formula	symmetry	method	volume [Å³/atom]	experimental value
CsGaCl4	Pnma	r²SCAN	33.3	volume = 32.73 Å³/atom (diffraction)
gamma-In2S3	P-3m1	r²SCAN+rVV10	22.7	In2S3 (R-3c): volume = 21.83 Å³/atom (diffraction)
cubic Lu$_{2}$OsIr	Fm$\bar{3}$m	r²SCAN	18.4	-
cubic Ca$_{3}$PI$_{3}$	Pm$\bar{3}$m	r²SCAN+rVV10	33.1	Ca3PI3 (I4132): volume = 33.35 Å³/atom (diffraction)
rhombohedral BS	-	r²SCAN	14.5	-
orthorhombic Ba$_{2}$UO$_{5}$	Pnma	r²SCAN	17.6	-
rhombohedral Lu$_{2}$C	R$\bar{3}$m	GGA-PBE	20.7	-
antiperovskite La$_{3}$AlC	-	r²SCAN+rVV10	28.1	-
tetragonal Ba$_{4}$Y$_{3}$Pb$_{4}$	P$\bar{4}$2m	GGA-PBE	41.1	-
cubic YPd	Pm$\bar{3}$m	r²SCAN	21.4	-
tetragonal Ho$_{2}$IrPt	P4/mmm	r²SCAN	20.1	-
orthorhombic Y$_{2}$CoGe$_{6}$	Amm2	r²SCAN	19.1	-